| Formula | Symmetry | Case | Theory | Result | experiment |
|---|---|---|---|---|---|
| cubic perovskite ZrBaO<sub>3</sub> | - | using the r²SCAN-relaxed structure | B3LYP | calculated band gap 5.1 eV | band gap 5.3 eV (cubic perovskite) |
| hexagonal V<sub>6</sub>BaO<sub>11</sub> | P6<sub>3</sub>/mmc, no. 194 | - | r2SCAN+D3 | lattice constant a 5.787 Å; lattice constant c 13.172 Å | - |
| NaCl-type CsF | - | - | HSE06 | volume 28 Å³/atom | volume 27.11 Å³/atom (diffraction) |
| perovskite TiYO<sub>3</sub> | Pnma, no. 62 | - | rVV10 | spin moment of Ti 0.64 μB | ordered moment 0.753 μB (for Ti, 2 K, neutron powder diffraction) |
| rock salt CsH | - | - | r2SCAN+D4 | bulk modulus 10 GPa | bulk modulus 8 GPa (powder, high-pressure X-ray diffraction) |
| 1T-NiTe<sub>2</sub> | - | - | PBE | volume 23 Å³/atom | volume 22.94 Å³/atom (diffraction) |
| A15 Mo3Si | Pm-3n | - | r2SCANh | formation energy -0.3 eV/atom | formation enthalpy -125.2 kJ/mol (single crystal, 298 K) |
| CaTi2O4-type Cr<sub>2</sub>MgO<sub>4</sub> | - | - | optB88-vdW | lattice constant a 2.819 Å; lattice constant b 9.580 Å; lattice constant c 9.739 Å | a = 2.851, b = 9.489, c = 9.679 Å (powder, X-ray diffraction, on the paper's own axes) |
| zinc blende HgSe | F-43m, no. 216 | - | LAK | longitudinal speed of sound 2.88 km/s; transverse speed of sound 1.35 km/s; Debye temperature 141 K | Debye temperature 151 K |
| rock-salt NaBr | Fm-3m | - | HSEsol | Debye temperature 220 K | Debye temperature 225 K (from elastic constants at 4.2 K) |
| monoclinic Mo<sub>3</sub>K<sub>2</sub>O<sub>10</sub> | C2/c, no. 15 | - | r2SCAN+D4 | volume 16 Å³/atom | volume 16.02 Å³/atom (diffraction) |
| Pd | - | - | PBEsol | isotropic shear modulus 52.1 GPa; isotropic Young's modulus 144 GPa; isotropic Poisson's ratio 0.383; elastic constant C11 247 GPa; elastic constant C12 184 GPa; elastic constant C13 184 GPa | shear modulus 43 GPa (polycrystal), Young's modulus 117 GPa (cold worked), Poisson's ratio 0.374, C11 227.1 GPa (single crystal, 300 K), C12 176 GPa (single crystal, 300 K) |
| bromargyrite (AgBr) | - | using the r²SCAN-relaxed structure | AFQMC | cohesive energy 2.65 eV per atom | cohesive energy 2.55 eV per atom |
| half-Heusler PdErSb | - | - | LDA | bulk modulus 112 GPa | - |
| monoclinic Ga<sub>2</sub>O<sub>3</sub> | - | - | HSEsol | lattice constant a 12.163 Å; lattice constant b 3.018 Å; lattice constant c 5.762 Å; cell angle β 103.82 degrees | a = 4.982, c = 13.433 Å (298 K, on the paper's own axes) |
| NaInTe2 | I4/mcm | - | PBEsol | volume 30 Å³/atom | volume 31.53 Å³/atom (diffraction) |